{"formula": "MgO", "sg": "Fm-3m", "case": "biaxial ε∥ = -1.5%, (001) plane", "xc": "GW (G₀W₀@PBE)", "computed minimum direct energy gap [eV]": 7.361, "experiment": "unstrained MgO (Fm-3m): band gap = 7.83 eV"}
{"formula": "cubic Laves phase LaAl2", "sg": "Fd-3m", "xc": "PET-OMAD-S (machine-learned potential)", "atomic volume [Å³ per atom]": 21.6}
{"formula": "fluorite-type NiSi2", "case": "pressure: 20 GPa", "xc": "r2SCAN meta-GGA", "density of states N(E) averaged over approximately EF ± 0.2 eV [states/eV per atom]": 0.252, "average band velocity magnitude at EF [10⁵ m/s]": 5.948, "free-carrier plasma energy averaged over all directions [eV]": 5.125, "ρ × λ (directional average) [10⁻¹⁶ Ω m²]": 15.01, "experiment": "NiSi2 (Fm-3m) at ambient pressure: plasma energy = 4.6 eV (Drude fit to optical constants)"}
{"formula": "Li2NaSb", "sg": "Fm-3m", "xc": "PET-OMAD-S (machine-learned potential)", "atomic volume [Å³ per atom]": 19.4}
{"formula": "WMgCa2O6", "sg": "Fm-3m", "xc": "r2SCAN meta-GGA", "remark": "doubtful", "hole effective mass (harmonic mean over directions) [m₀]": 1.287}
{"formula": "AlSc2C2", "sg": "I4/mmm", "xc": "DFT (PBEsol)", "bulk resistivity × MFP, basal plane [10⁻¹⁶ Ω m²]": 11.72, "out-of-plane (c-axis) ρλ product [10⁻¹⁶ Ω m²]": 10.37, "Poisson's ratio from the Hill-averaged bulk and shear moduli": 0.216, "polycrystalline longitudinal elastic wave velocity vl [km/s]": 8.730, "speed of sound (shear waves, polycrystal) [km/s]": 5.253, "Debye temperature derived from elastic moduli [K]": 727.7}
{"formula": "delafossite CuGaO2", "sg": "R-3m", "case": "-1% biaxial strain in the (0001) plane", "xc": "DFT (PBEsol)", "softest optical mode frequency at q = 0 (negative if unstable) [cm^-1]": 126.8, "orientation-averaged phonon thermal conductivity at 300 K [W/m-K]": 30.72, "lattice thermal conductivity κ⊥ (normal to c) at 300 K [W/m-K]": 23.30, "average lattice thermal conductivity of the isotopically pure crystal at 300 K [W/m-K]": 31.31}
{"formula": "InSc2N3", "sg": "I4/mmm", "xc": "r2SCAN meta-GGA", "density ρ [g cm⁻³]": 5.738, "average nearest-neighbour interatomic distance [Å]": 2.237, "lattice parameter a [Å]": 3.222, "c-axis lattice parameter [Å]": 13.75, "avg. NN distance at the In site (6 neighbors) [Å]": 2.303}
{"formula": "SiC", "sg": "P-6m2", "case": "-0.5% biaxial strain in the (0001) plane", "xc": "rev-vdW-DF2", "softest optical mode frequency at q = 0 (negative if unstable) [cm^-1]": 66.25}
{"formula": "CuRhRuTa", "sg": "P4mm", "xc": "DFT (PBEsol)", "elastic stiffness coefficient c13 [GPa]": 173.5, "elastic stiffness coefficient c33 [GPa]": 420.4, "elastic stiffness coefficient c44 [GPa]": 107.6, "free-carrier plasma energy averaged over all directions [eV]": 3.890, "basal-plane Drude plasma energy ħω_p [eV]": 4.152, "bare c-axis plasma frequency ωp,c [eV]": 3.305}
{"formula": "rock-salt NaBr", "sg": "Fm-3m", "case": "pressure: 0.5 GPa", "xc": "PBEsol+D3(BJ)", "atomic volume [Å³ per atom]": 24.1, "experiment": "NaBr (Fm-3m) at ambient pressure: volume = 26.64 Å³/atom (diffraction)"}
{"formula": "BeSO4", "sg": "I-4", "case": "biaxial ε∥ = -1.2%, (001) plane", "xc": "DFT (PBEsol)", "speed of sound (shear waves, polycrystal) [km/s]": 3.690, "Debye temperature derived from elastic moduli [K]": 531.3}
{"formula": "GaYN2", "sg": "P3m1", "case": "biaxial ε∥ = -2%, (0001) plane", "xc": "GLLB-SC", "computed minimum direct energy gap [eV]": 2.661}
{"formula": "Zr2CB", "sg": "P-3m1", "xc": "r2SCAN meta-GGA", "ΔEf [eV/atom]": -0.66}
{"formula": "B11 AuTi", "xc": "r2SCAN meta-GGA", "bulk resistivity × MFP, basal plane [10⁻¹⁶ Ω m²]": 11.25, "out-of-plane (c-axis) ρλ product [10⁻¹⁶ Ω m²]": 27.22}
{"formula": "epsilon-HfH2", "xc": "PET-OMAD-S (machine-learned potential)", "VRH shear modulus G [GPa]": 30.72, "isotropic Young's modulus in the Voigt–Reuss–Hill (VRH) scheme [GPa]": 86.44, "elastic stiffness coefficient c11 [GPa]": 216.2, "elastic stiffness coefficient c12 [GPa]": 135.6, "elastic stiffness coefficient c13 [GPa]": 133.5, "elastic stiffness coefficient c33 [GPa]": 169.9}